Calculated properties

GaSiO₃ in P-31m, +2.25% shear strain between [0001] and [11-20]
functional: DFT-PBEsol
elastic strain energy: 0.743 meV/atom
τ: 0.925 GPa

GaBNAs in P-6m2, +1% biaxial strain in the (0001) plane, other dimensions held
functional: HSE06+D3(BJ)
calculated minimum direct band gap: 0.642 eV

Cu3Au-type VIr₃
functional: DFT (r2SCAN)
cell parameter a: 3.810 angstrom
density ρ: 18.85 g cm⁻³
mean nearest-neighbour distance: 2.694 angstrom
average distance from Ir to its 12 nearest neighbors: 2.694 angstrom
lab value: a = 3.812 Å (diffraction)

chalcopyrite CdGeP₂
functional: PET-OMat-S (machine-learned potential)
volume per atom: 23.1 Å³ per atom
lab value: volume = 22.15 Å³/atom (diffraction)

CaPd₂AsP₃ in Imm2, +1.2% biaxial strain in the (001) plane
functional: PET-OMat-S (machine-learned potential)
lowest q = 0 optical phonon frequency ν_opt (minus sign if imaginary): 25.29 1/cm

CaAg₂Se₂ in I4/mmm
functional: DFT (r2SCAN)
effective mass of electrons: 0.13 m0

Zr₃TiFe₂Al₆ in R3m
functional: DFT-PBEsol
formation energy: -0.44 eV atom⁻¹

CH₄ in I-43m, at 2 GPa
functional: HSE06+D3
calculated minimum direct band gap: 9.880 eV

theta-Al₂O₃
functional: DFT (r2SCAN)
remark: without LO-TO splitting
highest Γ-point phonon frequency: 843 1/cm
lab value: Al2O3 (corundum, R-3c): highest zone-centre phonon = 751 cm⁻¹ (ceramic, Raman backscattering)

Cd₃Zn₃Se₅Te in P3m1
functional: Stillinger-Weber (force field)
VRH shear modulus G: 29.14 GPa
Young's modulus (Voigt–Reuss–Hill average): 75.30 GPa
elastic stiffness constant C11: 109.4 GPa
elastic stiffness constant C12: 44.03 GPa
elastic stiffness constant C13: 35.48 GPa
elastic stiffness constant C33: 96.65 GPa

InAlP₂ in P3m1, -1.5% uniaxial strain along [0001]
functional: GFN1-xTB (tight binding)
elastic strain energy: 1.984 meV/atom
uniaxial stress σ (positive in tension): -1.775 GPa

InAlO₃ in R3m, -2.4% biaxial strain in the (11-20) plane
functional: DFT-PBEsol
volume per atom: 10.6 Å³ per atom

Rh7Pt in Fm-3m
functional: GFN1-xTB (tight binding)
longitudinal sound speed in the polycrystalline material: 4.589 km/s
aggregate shear-wave velocity VS: 2.298 km/s
elastic Debye temperature θD: 313.5 K

Mn₂AlGe in I4mm
functional: SevenNet-l3i5 (machine-learned potential)
volume per atom: 14.1 Å³ per atom

VSiC2 in Pmn21
functional: DFT (r2SCAN)
electrical resistivity at 300 K: 99.1 uOhm cm

ZnHgS₂ in Pmn2₁, +1.5% biaxial strain in the (001) plane, other dimensions held
functional: hybrid DFT (HSE06)
lowest q = 0 optical phonon frequency ν_opt (minus sign if imaginary): 25.16 1/cm

TiTa₂W₃ in P-3m1
functional: DFT (r2SCAN)
ρ0λ along c: 9.017 10⁻¹⁶ Ω m²

LiRhF₆ in R-3
functional: PBEsol+DMFT
largest paramagnetic-state d-shell local moment at long times: 1.671 Bohr magnetons
largest equal-time local magnetic moment of any d shell: 2.032 Bohr magnetons

Cu₅Ga in Cmmm, +1% biaxial strain in the (001) plane
functional: hybrid DFT (HSE06)
remark: without LO-TO splitting
highest Γ-point phonon frequency: 221 1/cm

epsilon-Cu3Sn in Pmmn, +1.6% biaxial strain in the (001) plane
functional: hybrid DFT (HSE06)
remark: without LO-TO splitting
highest Γ-point phonon frequency: 195 1/cm

InAl₃Sb₄ in I-42m, +2% biaxial strain in the (100) plane
functional: DFT-PBEsol
volume per atom: 31.0 Å³ per atom

hexagonal GaS, +0.75% uniaxial strain along [0001]
functional: r2SCAN+D3(BJ)
remark: without LO-TO splitting
highest Γ-point phonon frequency: 369 1/cm
lab value: unstrained GaS (β, P63/mmc): highest zone-centre phonon = 360.7 cm⁻¹ (293 K, A1g, Raman-active modes, Raman scattering)

A15 Nb3Os in Pm-3n
functional: DFT-PBEsol
B0: 245 GPa

BaCa₂Mg₆Sb₆ in P-31m
functional: hybrid DFT (HSE06)
remark: doubtful: it includes the strain energy of another functional's geometry
E_mix (ref. CaMg₂Sb₂ and BaMg₂Sb₂, both P-3m1): 15.13 meV/atom

YNbO₄ in F-43m
functional: SevenNet-0+D3(BJ) (machine-learned potential)
remark: without LO-TO splitting
highest Γ-point phonon frequency: 935 1/cm
lab value: YNbO4 (M fergusonite (monoclinic), C2/c): highest zone-centre phonon = 832 cm⁻¹ (Raman-active modes only, Raman spectroscopy)

YAlO3 in Imma, -3% uniaxial strain along [100]
functional: DFT (r2SCAN)
volume per atom: 9.9 Å³ per atom
lab value: unstrained YAlO3 (P63/mmc): volume = 12.34 Å³/atom (diffraction)

LaPt₅Al₂ in I4/mmm
functional: LDA+U+SOC
D(E) averaged from about 0.2 eV below to about 0.2 eV above EF: 0.292 states/eV per atom

SrLa2S2F4 in I4/mmm
functional: r2SCAN+D3(BJ)
formation energy: -3.78 eV atom⁻¹

ScSb₂InO₆ in R3
functional: DFT (r2SCAN)
remark: doubtful
static dielectric constant κ: 10.2

Ba2SrAs2 in P-3m1
functional: PET-OMat-S+D3(BJ) (machine-learned potential)
volume per atom: 35.9 Å³ per atom

Sc₂SiGeS₆ in R3
functional: DFT (LDA)
formation energy: -1.33 eV atom⁻¹

TiHfSb in I4/mmm
functional: DFT (r2SCAN)
remark: without LO-TO splitting
highest Γ-point phonon frequency: 222 1/cm